Simulation summary

Co4Ni (space group Immm), ε_biax = -1% in the (100) plane by PBEsol -> cell volume per atom 10.2 Å3/atom
Pb2IrO4 (space group I4/mmm) by MACE-MPA-0 (machine-learned potential) -> cell volume per atom 14.5 Å3/atom
CrPt6Al (space group P4/mmm) by MACE-MPA-0 (machine-learned potential) -> cell volume per atom 15.1 Å3/atom
Mo3PtS7Te (space group Pm), +2.4% uniaxial strain along [100] by rev-vdW-DF2 -> cell volume per atom 20.1 Å3/atom
N4Pb2TiZr (space group P4mm) by r2SCAN -> cell volume per atom 15.4 Å3/atom
chalcopyrite CuAlSe2 (space group I-42d), +1% uniaxial strain along [001] by SCAN -> cell volume per atom 21.5 Å3/atom; vs expt.: unstrained CuAlSe2 (I-42d): volume = 21.54 Å³/atom (diffraction)
Ag2Al3NbW2 (space group Pmm2), 3 GPa by PBEsol -> cell volume per atom 15.6 Å3/atom
CoNb2O6 (space group P42/mnm) by CHGNet 0.3.0 (machine-learned potential) -> cell volume per atom 11.9 Å3/atom; vs expt.: CoNb2O6 (Pbcn): volume = 11.32 Å³/atom (diffraction)
F3H (space group P21/m) by r2SCAN+D3(BJ) (remark: doubtful: it relaxed to a cell whose proportions differ from the given one's by over 8%) -> cell volume per atom 11.0 Å3/atom
Br3Ge (space group R-3) by r2SCAN+D3(BJ) -> cell volume per atom 34.8 Å3/atom
AlAu2CuTe4 (space group Aem2), 1.5 GPa by r2SCAN -> cell volume per atom 27.9 Å3/atom
MoS6SnTa (space group P3m1) by rev-vdW-DF2 -> cell volume per atom 19.8 Å3/atom